Calculations on Rh₃Ni₃Ru₂Al₈ (P4/mmm, tetragonal) (P4/mmm order with 83% unlike pairs) with r2SCAN+rVV10 yield an average volume per atom of 12.6 Å3/atom.

With DFT (PBEsol), we obtain for VRh (P4/mmm, tetragonal) an average volume per atom of 13.2 Å3/atom. In the lab, it shows a volume of 13.58 Å³/atom (diffraction).

With rev-vdW-DF2, we obtain for HfPtS₃Te (P3m1, trigonal) an average volume per atom of 22.6 Å3/atom.

With HSE06 hybrid DFT, we obtain for ordered Sr₂Au₃Al₀.₅Ga₀.₅ (Fmm2, orthorhombic) an average volume per atom of 25.8 Å3/atom.

With r2SCAN meta-GGA, we obtain for RbCrI₃ (C2/m, monoclinic) an average volume per atom of 39.6 Å3/atom. As measured, RbCrI3 (C2) has a volume of 37.65 Å³/atom (diffraction).

Calculations on Hf₄Ru₅Zn (P4/mmm, tetragonal) with MACE-MPA-0 (machine-learned potential) yield an average volume per atom of 16.4 Å3/atom.

Calculations on Ni₂AuIn₄ (R3̄m, rhombohedral) with r2SCAN meta-GGA yield an average volume per atom of 19.7 Å3/atom.

With DFT (PBEsol), we obtain for Ta₅VRhNi (P1, triclinic) an average volume per atom of 15.8 Å3/atom.

With HSE06 hybrid DFT, we obtain for Mg₂LaTaO₆ (R3̄, rhombohedral) an average volume per atom of 12.8 Å3/atom.

Calculations on Ag₂CuAsSe₄ (Fmm2, orthorhombic) with PET-MAD-S 1.6 (machine-learned potential) yield an average volume per atom of 24.4 Å3/atom.

Calculations on FeSi-type chromium monogermanide (+0.75% uniaxial strain along [111]) with SevenNet-l3i5 (machine-learned potential) yield an average volume per atom of 13.6 Å3/atom.

With r2SCAN meta-GGA, we obtain for Zn3S2Te (P63mc) an average volume per atom of 22.5 Å3/atom.

With DFT (PBEsol), we obtain for Ga₄In₃N₇ (R3m, rhombohedral) an average volume per atom of 13.1 Å3/atom.

With r2SCAN+D3(BJ), we obtain for titanium(IV) selenide (TiSe₂) (P6₃mc, hexagonal) (at 2 GPa) an average volume per atom of 21.1 Å3/atom. In experiments on TiSe2 (P-3m1) at ambient pressure, the volume is 21.80 Å³/atom (diffraction).

With PET-OMat-S (machine-learned potential), we obtain for PdCo₂Pt₅Ni₂ (P2/m, monoclinic) (-1% uniaxial strain along [100]) an average volume per atom of 13.8 Å3/atom.

With r2SCAN meta-GGA, we obtain for kiddcreekite Cu₆SnWS₈ an average volume per atom of 19.7 Å3/atom.

Calculations on Sc₃As₂Se (P6₃/mmc, hexagonal) (+1.5% uniaxial strain along [0001]) with PET-OMat-S (machine-learned potential) yield an average volume per atom of 20.9 Å3/atom.

With SG4, we obtain for calcium pyrotantalate (Ca₂Ta₂O₇) (C2/m, monoclinic) an average volume per atom of 16.0 Å3/atom. Experiment gives Ca2Ta2O7 (Fd-3m) a volume of 12.67 Å³/atom (diffraction).

Calculations on BeAg₂SnTe₄ (Fmm2, orthorhombic) with r2SCAN meta-GGA yield an average volume per atom of 30.3 Å3/atom.

With DFT (PBEsol), we obtain for ZrB₂C (R3̄m, rhombohedral) an average volume per atom of 9.9 Å3/atom.

Calculations on Au2ZnSiSe4 (Pmn21) (-2% uniaxial strain along [001]) with MACE-MPA-0+D3(BJ) (machine-learned potential) yield an average volume per atom of 22.9 Å3/atom.

With DFT (PBEsol), we obtain for dihafnium silicide (Hf₂Si) (I4/mcm, tetragonal) an average volume per atom of 18.2 Å3/atom.

With PET-OMAD-S (machine-learned potential), we obtain for In₂Al₄P₃Sb₃ (P3m1, trigonal) an average volume per atom of 26.1 Å3/atom.

With DFT (PBEsol), we obtain for IrCu7 (P4/mmm) an average volume per atom of 11.8 Å3/atom.

With r2SCAN meta-GGA, we obtain for NdRh₆Ge₄ (P6̄m2, hexagonal) an average volume per atom of 15.6 Å3/atom.

Calculations on TaNb6Co6 (R-3m) (+0.75% biaxial strain in the (10-10) plane) with r2SCAN meta-GGA yield an average volume per atom of 14.2 Å3/atom.

With MACE-MPA-0 (machine-learned potential), we obtain for Ca₂Ir₂Al (Immm, orthorhombic) (+0.75% uniaxial strain along [001]) an average volume per atom of 20.8 Å3/atom.

Calculations on HgZn3STe3 (R3m) (+0.75% biaxial strain in the (0001) plane) with Stillinger-Weber (force field) yield an average volume per atom of 27.3 Å3/atom.

With HSE06 hybrid DFT, we obtain for Hf₆Zn₄InPb (I4/mmm, tetragonal) an average volume per atom of 19.6 Å3/atom.

Calculations on MnIr2Sn4 (R-3m) with vdW-DF-cx (remark: not the ground state) yield an average volume per atom of 19.1 Å3/atom.

With PET-OMat-S (machine-learned potential), we obtain for FeCoPd₄Si₁₀ (C2/m, monoclinic) an average volume per atom of 13.4 Å3/atom.

Calculations on Hg₂CdTe₃ (P3̄m1, trigonal) with r2SCAN meta-GGA yield an average volume per atom of 28.3 Å3/atom.